ZnGeN₂ (R3m, No. 160) / PBE+D3(BJ) (remark: doubtful: it includes the strain energy of another functional's geometry) / formation energy: -0.1 eV/atom
In₂SeS (R3m, No. 160) / PET-MAD-S 1.6+D3(BJ) (machine-learned potential) / volume: 28 Å³/atom
W₃C (Pnma, No. 62) / r2SCAN / density of states within about 0.4 eV of the Fermi level: 0.397 states/eV per atom
TiSiC₂ (Cm, No. 8), (001)-plane biaxial strain: +1.6% / LDA (remark: doubtful) / mean electron effective mass: 1.49 m_e
FeNi2 (I4/mmm) / PBEsol / net magnetic moment: 1.2 μB/atom; vs experimental value: FeNi2 (alloy, Fm-3m): saturation moment per atom 1.444 μB (2 K, SQUID)
β-Sn / TPSS / volume: 28 Å³/atom; vs experimental value: volume 27.05 Å³/atom (diffraction)
Nb₃Mo₃Al₂ (Pmm2, No. 25), under uniaxial strain of +1.6% in the [100] direction, other dimensions fixed / PBEsol / theoretical band gap: 0.0 eV
NbPt2Si3 (Pmc21) / LDA (VWN) / density of states within about 0.4 eV of the Fermi level: 0.302 states/eV per atom
HgMg₃S₂Se₂ (Pmm2, No. 25) / r²SCAN+D3(BJ) / mean electron effective mass: 0.23 m_e
ZrWCB (R3m) / rev-vdW-DF2 / volume: 12 Å³/atom
La₂ScAlO₆ (P4/mmm, No. 123) / r2SCAN (remark: doubtful: it includes the strain energy of another functional's geometry) / formation energy: -3.7 eV/atom
Pb₁₀S₉Se (C2/m, No. 12) / r²SCAN+rVV10 (remark: doubtful: it includes the strain energy of another functional's geometry) / formation energy: -0.7 eV/atom
Ga5AlN4As2 (P3m1), +1.5% shear strain between [0001] and [1-100] / PET-MAD-S 1.6 (machine-learned potential) / energy relative to the unstrained cell: 0.561 meV/atom / shear stress: 0.836 GPa
CuBiF₄ (R3̄m, No. 166) / SevenNet-0 (machine-learned potential) / formation energy: -1.8 eV/atom
KBiZr2O6 (I-42m) / r²SCAN+rVV10 / volume: 14 Å³/atom
NbWMo₃ (Fmm2, No. 42), (001)-plane biaxial strain: +1% / r2SCAN / density of states within about 0.2 eV of the Fermi level: 0.471 states/eV per atom
BSbO₄ (P6₄22, No. 181) / MACE-MPA-0 (machine-learned potential) / energy relative to the P3121 structure: 126.9 meV/atom
ZrTiN₂ (P4/mmm, No. 123), under uniaxial strain of -1.5% in the [001] direction, other dimensions fixed / PBEsol / density of states within about 0.2 eV of the Fermi level: 0.389 states/eV per atom / mean Fermi velocity: 7.780 10⁵ m/s / energy relative to the unstrained cell: 5.288 meV/atom / uniaxial stress, positive in tension: -10.13 GPa
ThFe₂ (Fd3̄m, No. 227), ferromagnetic (001) planes stacked antiferromagnetically / PBEsol / net magnetic moment: 0.0 μB/atom
NbW₃S₂Se₆ (Pm, No. 6) / rev-vdW-DF2 (remark: doubtful: it includes the strain energy of another functional's geometry) / formation energy: -0.7 eV/atom
La₂PbZrO₆ (R3̄, No. 148) / SevenNet-0 (machine-learned potential) / formation energy: -2.9 eV/atom
SnGe₃O₈ (C2/m, No. 12), (001)-plane biaxial strain: -0.5% / rigid-ion Morse (force field) / energy relative to the unstrained cell: 0.746 meV/atom / mean in-plane stress, positive in tension: -2.382 GPa
rock-salt NaCl / PBE / formation energy: -1.8 eV/atom; vs experimental value: formation enthalpy -410.9 kJ/mol (rock salt (B1), 298 K)
PbSnO₂ (Pma2, No. 28) / PBE0@PBE / theoretical smallest direct gap: 3.366 eV
Ga₃AlAs₄ (P4̄m2, No. 115) / PBE0+D4 / theoretical band gap: 2.2 eV; vs experimental value: Ga0.75Al0.25As (alloy, F-43m): band gap 1.81 eV (film, 300 K, direct, reflectivity)
SiO2 (C2/c) / LDA (remark: doubtful: it relaxed to a cell whose proportions differ from the given one's by over 8%) / volume: 12 Å³/atom; vs experimental value: volume 17.22 Å³/atom (diffraction)
Tl₅Cl₄I (P4/mmm, No. 123) / WC / hole mass (harmonic mean over directions): 0.775 m_e
Z phase (NbCrN), (001)-plane biaxial strain: -1.5%, cell clamped out of plane / r2SCAN / lowest optical phonon at the zone centre (negative if imaginary): 146.8 cm⁻¹
2H-WSe2 (P63/mmc) / GFN1-xTB (tight binding) / volume: 19 Å³/atom; vs experimental value: volume 20.15 Å³/atom (diffraction)
LuLaPCl (R3m, No. 160) / SevenNet-0 (machine-learned potential) / shear modulus (Hill average): 22.66 GPa / Young's modulus (Hill average): 60.24 GPa / elastic constant C11: 92.23 GPa / elastic constant C12: 43.16 GPa / elastic constant C13: 46.64 GPa / elastic constant C33: 73.32 GPa
WMoO6 (Pmm2), +2.4% biaxial strain in the (001) plane, other dimensions held / PBE / mean distance to the nearest neighbour: 1.846 Å / shortest distance from W to its first shell of neighbours: 1.770 Å / longest distance from W to its first shell of neighbours: 1.951 Å
RuNi₆Al (P4/mmm, No. 123), under uniaxial strain of +1.6% in the [110] direction, other dimensions fixed / SevenNet-0 (machine-learned potential) / energy relative to the unstrained cell: 2.434 meV/atom / uniaxial stress, positive in tension: 4.233 GPa